Cr1 V1 [No. 221] was studied in DFT-LDA, where its electronic DOS in a window of about ±0.4 eV centered on the Fermi energy equals 0.844 states/eV per atom.
Within AM05, Al1 N2 Sc1 [No. 156] (ε_biax = +2.4% in the (0001) plane) is found to have a frequency of the lowest Γ-point optical mode (negative values denote imaginary frequencies) of 232.9 cm⁻¹.
When AgAlO2 (3-layer polytype, R-3m) is measured, the highest zone-centre phonon is 711 cm⁻¹ (powder, Raman). Within GGA-PBEsol, 2H-silver aluminate (remark: without LO-TO splitting) is found to have a highest-frequency Γ mode without LO–TO splitting of 782 cm⁻¹.
Within GGA-PBEsol, N3 Ta1 W2 [No. 187] is found to have a (ρλ)_ab of 7.191 10⁻¹⁶ Ω m², a ρ_0λ along c of 10.10 10⁻¹⁶ Ω m², a Poisson's ratio from the Hill-averaged bulk and shear moduli of 0.288, a polycrystalline longitudinal sound velocity of 6.365 km/s, a polycrystalline transverse sound velocity of 3.475 km/s and an elastic Debye temperature θ_D of 531.2 K.
Al1 Li1 Si1 [No. 129] was studied in GGA-PBEsol (remark: doubtful), where its phonon-limited in-plane resistivity ρ_ab at 300 K equals 60.02 micro-ohm cm, its total EPC strength λ equals 0.371 and its electron mean free path (EMFP) at 300 K equals 6.381 nm.
Within GGA-PBEsol, C1 Sn1 Ti2 [No. 194] (in the Ti2CGe lattice) is found to have a phonon-limited in-plane resistivity ρ_ab at 300 K of 8.013 micro-ohm cm, a c-axis ρ_e-ph at 300 K of 14.68 micro-ohm cm, a total EPC strength λ of 0.214 and an electron mean free path (EMFP) at 300 K of 14.11 nm.
Within GGA-PBEsol, D022 tantalum trialuminide [No. 139] is found to have an electronic DOS in a window of about ±0.4 eV centered on the Fermi energy of 0.188 states/eV per atom, an isotropic shear modulus μ (Hill approximation) of 109.4 GPa, a polycrystalline Young's modulus (Hill) of 260.2 GPa, an elastic constant C11 of 259.9 GPa, an elastic constant C12 of 103.4 GPa and an elastic constant C13 of 59.22 GPa.
Within r²SCAN, Ir1 Rh1 [No. 123] is found to have a cell volume per atom of 14.0 Å3/atom.
Within DFT-LDA, Pb2 Se3 Sn1 [No. 139] is found to have a cell volume per atom of 27.6 Å3/atom.
Experiment gives unstrained SiO2 (quartz, P3121) a band gap of 9.0 eV (approximate). α-quartz SiO2 [P3121] (+1.5% biaxial strain in the (0001) plane) was studied in GW (G₀W₀@PBE), where its calculated bandgap energy equals 8.76 eV.
Ag1 Pt1 [No. 123] was studied in GGA-PBE, where its electronic DOS in a window of about ±0.4 eV centered on the Fermi energy equals 0.713 states/eV per atom.
tetragonal germanium dioxide was studied in r2SCAN+D3(BJ), where its conduction-band effective mass equals 0.26 m0.